{"formula": "chalcopyrite lithium gallium telluride", "xc": "LAK", "formation energy [eV per atom]": -0.74}
{"formula": "spinel CdTm2S4", "xc": "hybrid DFT (HSE06)", "formation energy [eV per atom]": -1.89}
{"formula": "cubic neodymium hexaboride (NdB6)", "sg": "Pm-3m", "experiment": "formation enthalpy = -327 kJ/mol, or -0.484 eV per atom (at 298 K)", "xc": "DFT (r2SCAN)", "formation energy [eV per atom]": -0.55}
{"formula": "magnesia (MgO)", "experiment": "formation enthalpy = -143.84 kcal/mol (fcc, 298 K)", "xc": "revPBE+D3", "formation energy [eV per atom]": -2.80}
{"formula": "CoTa2O6", "sg": "P42/mnm", "xc": "BLYP", "formation energy [eV per atom]": -2.53}
{"formula": "Mn2Mo3O8", "sg": "P63mc", "xc": "DFT (PBEsol)", "formation energy [eV per atom]": -1.83}
{"formula": "LiYF4", "sg": "I41/a", "xc": "RPBE", "formation energy [eV per atom]": -3.64}
{"formula": "L12-ordered IrMn3", "xc": "BEEF-vdW, with its ensemble's spread", "formation energy [eV per atom]": -0.22}
{"formula": "Th7Rh3", "sg": "P63mc", "experiment": "formation enthalpy = -757.3 kJ/mol (hexagonal, 298 K)", "xc": "hybrid DFT (HSE06)", "formation energy [eV per atom]": -0.70}
{"formula": "CsBi3Se5", "sg": "Pnma", "xc": "LAK", "formation energy [eV per atom]": -0.60}
{"formula": "rhombohedral bismuth(III) telluride", "experiment": "formation enthalpy = -78.7 kJ/mol (hexagonal, 298 K)", "xc": "RPBE", "remark": "it relaxed far from the starting structure", "formation energy [eV per atom]": -0.25}
{"formula": "orthorhombic tetraindium tritelluride (In4Te3)", "sg": "Pnnm", "experiment": "formation enthalpy = -235.5 kJ/mol, or -0.3487 eV/atom (powder, 298.15 K, bomb calorimetry of the reaction with Te to InTe)", "xc": "HSE06+D3", "formation energy [eV per atom]": -0.33}
{"formula": "cubic AlNbNi2", "sg": "Fm-3m", "xc": "r²SCANh", "formation energy [eV per atom]": -0.47}
{"formula": "SrMn2As2", "sg": "P-3m1", "xc": "BLYP", "formation energy [eV per atom]": -0.62}
{"formula": "indium(III) arsenide (InAs)", "experiment": "formation enthalpy = -58.601 kJ/mol (298 K)", "xc": "r²SCAN+rVV10", "formation energy [eV per atom]": -0.36}
{"formula": "wurtzite cadmium selenide", "sg": "P6_3mc", "experiment": "formation enthalpy = -141.9 kJ/mol (α, 298.15 K, from vapour pressure at 813-1013 K, Knudsen effusion)", "xc": "BEEF-vdW", "formation energy [eV per atom]": -0.63}
{"formula": "cubic Pd3Li2B", "sg": "P4_332", "xc": "optB88-vdW", "formation energy [eV per atom]": -0.46}
{"formula": "tetragonal Cu2SrO2", "sg": "I4_1/amd", "xc": "optB88-vdW", "formation energy [eV per atom]": -1.60}
{"formula": "hexagonal Sn3Y5", "sg": "P6_3/mcm", "experiment": "formation enthalpy = -582.4 kJ/mol (calorimetry)", "xc": "r²SCAN+rVV10", "formation energy [eV per atom]": -0.90}
{"formula": "Dy2O3", "sg": "Ia-3", "experiment": "formation enthalpy = -1865 kJ/mol (from heat of combustion of Dy metal)", "xc": "B3LYP", "formation energy [eV per atom]": -3.92}
{"formula": "chalcopyrite silver indium telluride", "experiment": "formation enthalpy = -123 kJ/mol", "xc": "optB86b-vdW", "formation energy [eV per atom]": -0.20}
{"formula": "tetragonal AlNdGe", "sg": "I4_1md", "xc": "LAK", "formation energy [eV per atom]": -0.69}
{"formula": "orthorhombic cesium tin triiodide (CsSnI3)", "sg": "Pnma", "xc": "optB88-vdW", "remark": "it relaxed far from the starting structure", "formation energy [eV per atom]": -1.00}
{"formula": "B2 MgLa", "experiment": "formation enthalpy = -24.3 kJ/mol (β-brass type, 292 K)", "xc": "vdW-DF3-opt2", "formation energy [eV per atom]": -0.10}
{"formula": "MgNb2O6", "sg": "Pbcn", "experiment": "formation enthalpy = -2576 kJ/mol (powder, DSC heat of reaction of MgO with Nb2O5)", "xc": "DFT (PBEsol)", "formation energy [eV per atom]": -2.79}
{"formula": "Pd2TiIn", "sg": "Fm-3m", "xc": "DFT (PBE)", "formation energy [eV per atom]": -0.57}
{"formula": "monoclinic SnCdNa2S4", "sg": "C2", "xc": "revPBE+D3", "remark": "it relaxed far from the starting structure", "formation energy [eV per atom]": -0.85}
{"formula": "Ag3VO4", "sg": "C2/c", "xc": "DFT (r2SCAN)", "formation energy [eV per atom]": -1.27}
{"formula": "LiIn", "sg": "Fd-3m", "xc": "SCAN", "formation energy [eV per atom]": -0.43}
{"formula": "cubic rubidium sulphide", "experiment": "formation enthalpy = -361.1 kJ/mol (cubic, 298 K)", "xc": "BEEF-vdW, with its ensemble's spread", "formation energy [eV per atom]": -1.07}
{"formula": "ThCr2Si2-type Pd2LaAs2", "xc": "r²SCAN+rVV10", "formation energy [eV per atom]": -1.00}
{"formula": "cubic AlHfAu2", "sg": "Fm-3m", "xc": "DFT (PBEsol)", "formation energy [eV per atom]": -0.54}